monoclinic Cd1 K2 S4 Sn1 (C2), -0.8% uniaxial strain along [010] by SevenNet-l3i5 (machine-learned potential) => V/N 29.9 Å³ per atom
tetragonal As1 B3 N2 (I4̄m2), -1.2% uniaxial strain along [001] by PBEsol => V/N 8.1 Å³ per atom
rhombohedral Al6 As3 Ga1 P4 (R3m) by r2SCAN => V/N 21.5 Å³ per atom
orthorhombic Ga1 Pt1 Sr1 Zn2 (Imm2) by r2SCAN => V/N 20.1 Å³ per atom
tetragonal Au1 Ga2 Sr1 Zn1 (I4̄m2) by rVV10 => V/N 22.0 Å³ per atom
Ti4AlC2S (P-6m2) by HSE12s => V/N 12.9 Å³ per atom
orthorhombic Cd1 Fr2 Te2 (Ibam) by PBEsol => V/N 45.8 Å³ per atom
YCu5Te (P4/mmm) by WC => V/N 17.1 Å³ per atom
rhombohedral Al2 Mg1 O4 (R3m) by rigid-ion Morse (force field) => V/N 9.3 Å³ per atom; vs measured: Al2 Mg1 O4 (Fd-3m): volume = 9.42 Å³/atom (diffraction)
WIr7 (Fm-3m) by PBEsol => V/N 14.2 Å³ per atom
cubic Ni1 Ti2 W1 (Fm3̄m) by EAM (force field) => V/N 15.8 Å³ per atom
monoclinic Ag4 Ca1 Li2 Sr5 (C2/m) by HSE06 => V/N 32.2 Å³ per atom
orthorhombic Ge2 Ni1 Ru1 Sr1 (F222) by PET-OMat-S (machine-learned potential) => V/N 18.9 Å³ per atom
orthorhombic Mo3 Nb2 Ti1 (Cmmm) by r2SCAN => V/N 16.4 Å³ per atom
rhombohedral Br3 Y1 (R3̄) by BEEF-vdW => V/N 37.9 Å³ per atom
tetragonal As3 B2 Ga1 (I4̄m2) by PBEsol => V/N 16.3 Å³ per atom
cubic Bi2 Mg6 N1 (Fm3̄m) by WC => V/N 20.7 Å³ per atom
hexagonal Mo1 Rh2 (P6₃/mmc) by LDA => V/N 14.1 Å³ per atom
monoclinic Mo2 O8 Zr1 (C2/c), +2% uniaxial strain along [100] by r2SCAN => V/N 13.1 Å³ per atom; vs measured: unstrained Mo2 O8 Zr1 (C2/c): volume = 13.00 Å³/atom (diffraction)
trigonal As1 Ga4 N3 (P3m1) by HSE06 => V/N 13.8 Å³ per atom
cubic Ca2 Fe1 La1 O6 (Fm3̄m) by r2SCANh (remark: not the ground state) => V/N 13.7 Å³ per atom
orthorhombic Be2 O1 Te1 (Cmmm) by PBEsol => V/N 14.1 Å³ per atom
thortveitite-type Sc₂Ge₂O₇ (C2/m), +0.75% biaxial strain in the (100) plane by r2SCAN => V/N 12.6 Å³ per atom
Ag (Fm-3m), +1.6% uniaxial strain along [111] by EAM (force field) => V/N 17.2 Å³ per atom; vs measured: unstrained Ag (Fm-3m): volume = 16.87 Å³/atom (diffraction)
Cs2PbZnF6 (Fm-3m) by optB88-vdW => V/N 18.7 Å³ per atom
monoclinic At5 Cs2 Li3 (C2/m), +2.4% biaxial strain in the (100) plane by PBEsol => V/N 41.1 Å³ per atom
trigonal B2 C8 Hg1 N8 (P3̄m1) by optB86b-vdW => V/N 16.4 Å³ per atom
Ru2AlP (P4/mmm) by r2SCAN => V/N 12.7 Å³ per atom
trigonal Cd1 S2 Se2 Zn3 (P3m1) by r2SCAN => V/N 22.6 Å³ per atom
Mg3BN3 (P4/mmm), +0.8% biaxial strain in the (001) plane by PBEsol => V/N 10.8 Å³ per atom; vs measured: unstrained Mg3BN3 (P63/mmc): volume = 12.46 Å³/atom (diffraction)
tetragonal Ca3 Se4 Sn1 (P4/mmm), at 1 GPa by r2SCAN => V/N 26.1 Å³ per atom
LaCu2InO4 (P-3m1), -3% biaxial strain in the (0001) plane by SevenNet-0 (machine-learned potential) => V/N 15.8 Å³ per atom